[HSE06] BaAl(BO3)F2 (BABF) in P63/m, No. 176: calculated E_gap = 8.4 eV [experiment: BaAl(BO3)F2 (P-62c): optical gap 7.52 eV (UV absorption edge)]
[an optimally tuned hybrid] Li2Ti6O13 (lithium hexatitanate) in C2/m, No. 12: calculated E_gap = 5.0 eV [experiment: band gap 3.52 eV (powder)]